DFT results

Crystal, Symmetry, System, Theory, Remark, Result, observed
BC2O, Pmm2, -, revPBE, doubtful: it relaxed to a cell whose proportions differ from the given one's by over 8%, density of states N(E) averaged over approximately E_F ± 0.2 eV 0.170 states/eV per atom; average v_F 6.015 10⁵ m/s, -
TiSiO4, I-4, -, PBE, doubtful, hole eff. mass (directional harmonic avg.) 1.681 m_0, -
NaNbO3, R3c, -, HSE06, -, calculated smallest direct gap 4.133 eV, "NaNbO3 (Pbcm): smallest direct gap = 4.45 eV (295 K, spectroscopic ellipsometry)"
PtCoSi, F-43m, -, PET-OMat-S (machine-learned potential), -, bulk modulus B_0 193 GPa, -
CoNiSi2, Pmm2, -, TPSS, -, density of states N(E) averaged over approximately E_F ± 0.2 eV 0.308 states/eV per atom; average v_F 4.506 10⁵ m/s; near-E_F spin polarization -22.06 %; highest spin moment of any atom 0.382 μB, -
WMoS4, -, "free-standing 2D crystal, uniaxial ε = +1.6% along the shortest lattice translation", PBEsol, -, minimum optical phonon frequency ω_min at the Γ point (imaginary modes negative) 144.0 cm-1, -
Ge5Si, P3m1, -, LDA, doubtful: it includes the strain energy of another functional's geometry, enthalpy of formation 0.0 eV atom⁻¹, -
BaPbZr2O6, Amm2, -, HSE06, -, calculated E_gap 5.0 eV, -
beta-Si3N4, P6_3/m, uniaxially strained by +2.25% along [0001], HSE06@PBE, -, calculated smallest direct gap 5.601 eV, "unstrained Si3N4 (cubic spinel, Fd-3m): band gap = 4.8 eV (powder, soft X-ray absorption and emission spectroscopy)"
fcc Hf, -, -, WC, -, density of states N(E) averaged over approximately E_F ± 0.2 eV 1.448 states/eV per atom; average v_F 4.687 10⁵ m/s; G_VRH 46.97 GPa; Young's modulus E in the Hill approximation 123.3 GPa; stiffness matrix element C11 146.5 GPa; stiffness matrix element C12 91.32 GPa, "Hf (P63/mmc): shear modulus = 56 GPa (293 K), Young's modulus = 137.29 GPa (298 K)"
NiWO4, P2/c, +2% uniaxial strain along [100], r2SCAN, not the ground state, cell volume per atom 11 Å3/atom, unstrained NiWO4 (P2/c): volume = 10.65 Å³/atom (diffraction)
Sr2H2ClBr, P4mm, -, HSE06, -, calculated smallest direct gap 4.973 eV, -